Within DFT-PBEsol, Ir4Pt2Al3Co3 (space group I4/mmm) is found to have an average volume per atom of 13.1 Å³ per atom.

Within DFT-PBEsol, Ni5PdAgBi (space group Amm2) is found to have an average volume per atom of 13.2 Å³ per atom.

Measurements on LaGaO3 (Pnma) find a volume of 11.78 Å³/atom (diffraction). Within DFT (r2SCAN), orthorhombic LaGaO3 (space group Pnma) is found to have an average volume per atom of 11.8 Å³ per atom.

GaAl3P2As2 (space group Amm2) was studied in LC-ωPBE, where its average volume per atom equals 20.9 Å³ per atom.

Within HSE06+D3, In2TeSe (space group P-3m1) is found to have an average volume per atom of 33.2 Å³ per atom.

Po3Bi2 (space group R-3m) was studied in r2SCAN+D3(BJ), where its average volume per atom equals 36.7 Å³ per atom.

Within DFT (r2SCAN), Zn2Cu2Sn3SiP8 (space group C2) is found to have an average volume per atom of 20.8 Å³ per atom.

Within SevenNet-l3i5 (machine-learned potential), MgSnGeO3 (space group Cm) (remark: doubtful: it relaxed to a cell whose proportions differ from the given one's by over 8%) is found to have an average volume per atom of 17.7 Å³ per atom.

Within hybrid DFT (HSE06), CaO2 (space group Immm) is found to have an average volume per atom of 12.8 Å³ per atom.

As measured, Pb3O4 (P42/mbc) has a volume of 18.20 Å³/atom (293 K, diffraction). Pb3O4 (space group P42/mbc) was studied in DFT (r2SCAN), where its average volume per atom equals 18.8 Å³ per atom.

As measured, CaSe2O5 (Pbca) has a volume of 14.98 Å³/atom (diffraction). CaSe2O5 (space group C2/c) was studied in DFT-PBEsol, where its average volume per atom equals 15.9 Å³ per atom.

RbCrSe2 (space group P-3m1) was studied in DFT-PBEsol, where its average volume per atom equals 24.0 Å³ per atom.

Within hybrid DFT (HSE06), Li2CdSiTeSe3 (space group Cm) is found to have an average volume per atom of 25.4 Å³ per atom.

Within hybrid DFT (HSE06), YLuO3 (space group R3c) is found to have an average volume per atom of 14.1 Å³ per atom.

Within r2SCAN+SOC, FrLuS2 (space group R-3m) is found to have an average volume per atom of 28.5 Å³ per atom.

Within PET-MAD-S 1.6 (machine-learned potential), Ir4CuAl5 (space group P4/mmm) is found to have an average volume per atom of 13.4 Å³ per atom.

NbV2Ga2 (space group C2/m) was studied in DFT-PBEsol, where its average volume per atom equals 14.6 Å³ per atom.

Within DFT (r2SCAN), Hf2WPt (space group Cmmm) is found to have an average volume per atom of 18.1 Å³ per atom.

Ta4NbW5 (space group Cmmm) was studied in DFT-PBEsol, where its average volume per atom equals 16.5 Å³ per atom.

Within DFT (r2SCAN), BaPtNiAl5 (space group Imm2) is found to have an average volume per atom of 19.2 Å³ per atom.

Ta2Ru3Rh3 (space group Pm) was studied in MACE-MPA-0 (machine-learned potential), where its average volume per atom equals 14.8 Å³ per atom.

Within SG4, Ta12Sn3Au (space group Fm-3) is found to have an average volume per atom of 18.1 Å³ per atom.

HfPd2 (space group I4/mmm) was studied in DFT-PBEsol (remark: doubtful: it relaxed to a cell whose proportions differ from the given one's by over 8%), where its average volume per atom equals 16.5 Å³ per atom.

Within DFT-PBEsol, ZrSe2 (space group Fd-3m) is found to have an average volume per atom of 24.9 Å³ per atom.